Computed values

| Formula | Space group | System | Method | Remark | Result | measured |
|---|---|---|---|---|---|---|
| Cu4SnSb | P4mm | - | DFT-LDA | - | near-Fermi-level density of states (DOS, window half-width ≈ 0.2 eV) 0.278 states/eV per atom | - |
| Ca2Cu3PdGe2P2 | C2 | - | r²SCAN | - | volume per atom 16.7 Å3/atom | - |
| MnPtCu2 | I4/mmm | parallel spin configuration | GGA-PBEsol | - | near-Fermi-level density of states (DOS, window half-width ≈ 0.4 eV) 0.425 states/eV per atom; spin polarization near the Fermi level -9.31 %; largest on-site spin moment 3.613 μ_B | - |
| ThMn12-type Be12Ti | - | - | GGA-PBEsol | - | volume per atom 8.5 Å3/atom | - |
| Ba2GeS3 | C2/c | - | rSCAN | doubtful: it includes the strain energy of another functional's geometry | formation energy per atom -1.61 eV atom⁻¹ | - |
| UIr3B2 | P6/mmm | [0001] axis strained by +1.5%, remaining dimensions unchanged | PBEsol+SOC | - | near-Fermi-level density of states (DOS, window half-width ≈ 0.2 eV) 1.008 states/eV per atom; largest on-site spin moment 1.568 μ_B; maximum absolute local orbital moment 1.596 μ_B | - |
| VSnS3Se | Pm | - | r2SCAN+rVV10 | - | average nearest-neighbor distance at the 6-coordinate V site 2.460 angstrom | - |
| HfTi2Cr2N5 | R3m | (0001) plane strained biaxially by +0.8% | HSE12 | - | volume per atom 9.7 Å3/atom | - |
| SrAu2P2 | I4/mmm | in the unit cell of SrNi2P2 | r²SCAN | - | near-Fermi-level density of states (DOS, window half-width ≈ 0.2 eV) 0.338 states/eV per atom | - |
| AlAsSiS | P3m1 | - | LAK | - | onset of the high-absorption region (α ≥ 10/μm) 3.207 eV; reflectance R at λ = 589 nm 23.53 %; real refractive index (589 nm) 2.884; extinction coefficient at 589 nm 0.000; real refractive index (193 nm) 2.421; extinction coefficient at 193 nm 1.823 | - |
| Mn2IrCo2PtAl2 | Imma | - | SevenNet-l3i5 (machine-learned potential) | - | formation energy per atom -0.46 eV atom⁻¹ | - |
| SnH3BCl5NSi | P21/m | - | rVV10 | - | harmonic mean of the directional hole effective masses 3.036 m_0 | - |
| Ni2Si | Pnma | -2.25% biaxial strain in the (100) plane | mBEEF | - | near-Fermi-level density of states (DOS, window half-width ≈ 0.4 eV) 0.352 states/eV per atom | - |
| CdZn6Se7 | R3m | - | r2SCAN+SOC | - | formation energy per atom -0.82 eV atom⁻¹ | - |
| NbCo3Ge2 | P63/mmc | - | MS2 | - | near-Fermi-level density of states (DOS, window half-width ≈ 0.4 eV) 0.502 states/eV per atom; spin polarization near the Fermi level 51.31 %; largest on-site spin moment 0.690 μ_B | - |
| MgGeTeO6 | P312 | - | r2SCAN-L | - | computed VBM–CBM gap 2.88 eV | - |
| Li6AsP | P-6m2 | - | PET-OMat-S+D3(BJ) (machine-learned potential) | - | formation energy per atom -0.77 eV atom⁻¹ | - |
| CrNb2CN2 | I4/mmm | - | r²SCAN | - | volume per atom 10.5 Å3/atom | - |
| Y2Rh5P2 | P4/mmm | - | GGA-PBEsol | - | bulk modulus B0 169 GPa | - |
| HfTaSe3Te | P3m1 | - | rVV10 | - | elastic stiffness constant C33 47.93 GPa; elastic stiffness constant C44 13.23 GPa; Poisson's ratio (Hill) 0.236 | - |
| Hf6RuRh | I4/mmm | - | HSE | - | bulk modulus B0 136 GPa | - |
| CaRhAs | P213 | - | r²SCAN | - | near-Fermi-level density of states (DOS, window half-width ≈ 0.4 eV) 0.317 states/eV per atom | - |
| Hf3Ga5 | Pmmm | - | SCAN | - | near-Fermi-level density of states (DOS, window half-width ≈ 0.2 eV) 0.445 states/eV per atom | - |
| SnZrO3 | P4mm | uniaxial strain ε = +1% along [110] | GGA-PBEsol | - | harmonic mean of the directional hole effective masses 0.505 m_0 | - |
| ThZrTiO6 | Cm | uniaxial strain ε = +1.6% along [100] | GGA-PBEsol | - | volume per atom 13.7 Å3/atom | - |
| Cd6TiO8 | Fm-3m | at 6 gigapascals | LC-ωPBE | - | computed Eg (direct) 7.048 eV | - |
| NdGaO3 | Pnma | - | GGA-PBEsol | - | volume per atom 11.4 Å3/atom | volume = 11.44 Å³/atom (diffraction) |
| FeNi5 | Cmmm | - | PBEsol+DMFT | - | maximum PM-phase persistent d-shell moment 2.481 μ_B; largest instantaneous d-shell magnetic moment 2.721 μ_B | - |
| PbMoF6 | I4/m | - | HSE | - | magnetization M 0.25 μ_B/atom | - |
| Sn3Zn2CdS3Se3 | Cm | - | r²SCAN | doubtful | CBM effective mass 1.06 m_0 | - |
| Li3AsSe4 | P-43m | - | GGA-PBEsol | - | near-Fermi-level density of states (DOS, window half-width ≈ 0.2 eV) 0.272 states/eV per atom; modulus of rigidity (Hill average) 8.77 GPa; modulus of elasticity (Hill average) 23.73 GPa; elastic stiffness constant C11 35.61 GPa; elastic stiffness constant C12 22.43 GPa; elastic stiffness constant C44 10.63 GPa | - |
| Ru7GeSi6 | P4/mmm | - | GGA-PBEsol | - | formation energy per atom -0.65 eV atom⁻¹ | - |